Computed values

Calculations on In4Ga3P3As4 (R3m) (under 1.5 GPa pressure) with PET-OMat-S (machine-learned potential) yield a mean atomic volume of 25.2 Å^3/atom.
Calculations on tetrafluorobenzene (C6H2F4) (P2_1/c) (under 8 GPa pressure) with PET-OMat-S+D3(BJ) (machine-learned potential) yield a min. optical phonon freq. at Γ (imag. as negative) of 76.20 1/cm.
With DFT-HSE06, we obtain for C15 TaCr2 an E_form of 0.59 eV per atom. Experiment gives it a formation enthalpy of -26.99 kJ/mol (298 K, heat capacity combined with earlier thermochemical measurements).
Calculations on RbPbBi (P63mc) with PET-MAD-S 1.6+D3(BJ) (machine-learned potential) yield a bulk modulus of 21 GPa.
With N12, we obtain for Sc6Zn5In (Cmmm) an E_form of -0.33 eV per atom.
With DFT-PBEsol, we obtain for FePtPdNi (Pmm2) (under biaxial strain of -3.6% in the (100) plane) a D(E) averaged from about 0.4 eV below to about 0.4 eV above EF of 0.936 states/eV per atom, a spin polarization P close to the Fermi level of -54.85 %, a largest local magnetic moment (spin contribution) of 3.149 Bohr magnetons, an energy difference ΔE with respect to the unstrained lattice of 35.89 meV atom⁻¹ and a mean in-plane stress σ∥ (positive = tensile) of -12.75 GPa.
Calculations on C12H10Br2ZnN2O4 (P-1) with r2SCAN+D3(BJ) yield a conduction-band effective mass of 2.50 m_e.
Calculations on ScRhSnAl4 (P4/mmm) with DFT-HSE06 yield a min. optical phonon freq. at Γ (imag. as negative) of 115.4 1/cm.
Calculations on Na2AlGaTe4 (Pc) with DFT-HSE06 yield a calculated electronic band gap of 2.58 eV.
With DFT-HSE06, we obtain for Fe3Co6Ni2Pd4 (P1) a net spin moment of 1.64 μB/atom.
With rVV10, we obtain for TiSnS2Se2 (C2/m) (+1.6% biaxial strain in the (100) plane) a D(E) averaged from about 0.2 eV below to about 0.2 eV above EF of 0.301 states/eV per atom, an energy difference ΔE with respect to the unstrained lattice of 3.988 meV atom⁻¹ and a mean in-plane stress σ∥ (positive = tensile) of 1.634 GPa.
With r2SCAN+rVV10, we obtain for Pt8Cu (I4/mmm) a D(E) averaged from about 0.2 eV below to about 0.2 eV above EF of 1.118 states/eV per atom.
Calculations on HNiOCl (Cm) (spins up-up-down) with DFT-r2SCAN yield a largest local magnetic moment (spin contribution) of 1.593 Bohr magnetons and a ΔE with respect to the FM-start solution of 2.627 meV per Ni atom.
Calculations on Nb8Sn3AuC4 (Imm2) with DFT-r2SCAN yield a D(E) averaged from about 0.4 eV below to about 0.4 eV above EF of 0.484 states/eV per atom.
With PET-MAD-S 1.6 (machine-learned potential), we obtain for Sc3RhGaAl2SnGe (Ima2) a polycrystalline shear wave velocity of 3.226 km s⁻¹ and a Debye temperature from elastic wave velocities of 403.7 K.
Calculations on Fe3Mn2Pt4Cu3 (P2/m) with DFT-r2SCAN (remark: doubtful: it includes the strain energy of another functional's geometry) yield an E_form of -0.21 eV per atom.
Calculations on CdHg3Zn4Se8 (P3m1) with SevenNet-0 (machine-learned potential) yield an E_form of -0.49 eV per atom.
With DFT-PBEsol, we obtain for UPSe (P4/nmm) an a of 3.824 Å, a c of 8.069 Å, a volumetric mass density of 9.794 g/cm3 and a mean NN distance of 2.790 Å. Experiment gives UPSe (P4/nmm) a = 3.951, c = 8.185 Å (diffraction).
Calculations on AlGa (R-3m) (-1.5% biaxial strain in the (0001) plane) with GW (G0W0 from PBE) yield a calculated electronic band gap of 0.00 eV.
Calculations on Ga3PAsSb (P3m1) (ordered P3m1 structure with 25% unlike-atom pairs) with PET-MAD-S 1.6 (machine-learned potential) yield a mean atomic volume of 23.9 Å^3/atom.
With SevenNet-l3i5 (machine-learned potential), we obtain for Zr6O3N (R32) (R32 order with 50% unlike pairs) a Voigt–Reuss–Hill shear modulus of 63.36 GPa, an isotropic Young's modulus in the Voigt–Reuss–Hill (VRH) scheme of 172.5 GPa, a maximum zone-centre phonon frequency ω_max of the modelled cell of 493.9 1/cm, an energy difference ΔE with respect to the R3 ordered configuration of 13.30 meV atom⁻¹, a ν_VRH of 0.361 and a longitudinal wave speed cL in a polycrystal of 6.465 km s⁻¹.
With PET-MAD-S 1.6 (machine-learned potential), we obtain for Zr2Al3 (Cmcm) an E_form of -0.51 eV per atom. In experiments on Zr2Al3 (orthorhombic Zr2Al3 type (oF40), Fdd2), the formation enthalpy is -298 kJ/mol, or -0.6177 eV/atom (298 K, solution calorimetry in liquid Al).
Calculations on HfTa2Si2 (P4/mbm) with DFT-r2SCAN yield a volumetric mass density of 12.21 g/cm3, a mean NN distance of 2.558 Å, an a of 6.823 Å, a c of 3.484 Å and an average Hf-site bond length (4 nearest neighbors) of 2.696 Å.
Calculations on WCo3 (Pm-3n) with DFT-HSE06 yield an E_form of 0.33 eV per atom.